DFT results

InSbNi2O6 [R3, No. 146], -3% biaxial strain in the (0001) plane
functional: PBEsol
maximum spin magnetic moment on a single atom: 1.348 μ_B
elastic strain energy: 18.17 meV/atom
average in-plane normal stress (+ tensile, − compressive): -8.712 GPa
measured: unstrained InSbNi2O6 (trigonal corundum-related Ni3TeO6 type, R3): ordered moment 1.89 μB (for Ni, 1.7 K, neutron powder diffraction)

Pt2Bi2Te5 [P-3m1]
functional: SevenNet-l3i5 (machine-learned potential)
remark: doubtful: it includes the strain energy of another functional's geometry
E_form: -0.2 eV per atom

AlPN2, sheet, +0.8% biaxial strain in its plane
functional: r²SCAN
electron effective mass: 0.29 m₀

Nb2WGe6 [C222, No. 21]
functional: PET-MAD-S 1.6 (machine-learned potential)
softest optical mode frequency at q = 0 (negative if unstable): 112.0 cm-1

Mg2SnGeO6 [R3, No. 146]
functional: r2SCAN0
calculated minimum direct energy gap: 6.266 eV

YHfCo11 [Imm2]
functional: PBEsol
unit-cell parameter a: 4.637 Å
lattice parameter b: 8.315 Å
c lattice constant: 8.259 Å
crystal density: 9.549 g cm⁻³
average nearest-neighbor distance ⟨dNN⟩: 2.376 Å
min. Y–1NN distance: 2.745 Å

Al2GeSiO7 [Cm, No. 8], +1% biaxial strain in the (001) plane
functional: r²SCAN
electron effective mass: 0.45 m₀

MgZn3Cd2O6 [Cm, No. 8], -1% biaxial strain in the (100) plane
functional: SevenNet-l3i5 (machine-learned potential)
elastic strain energy: 1.160 meV/atom
average in-plane normal stress (+ tensile, − compressive): -1.347 GPa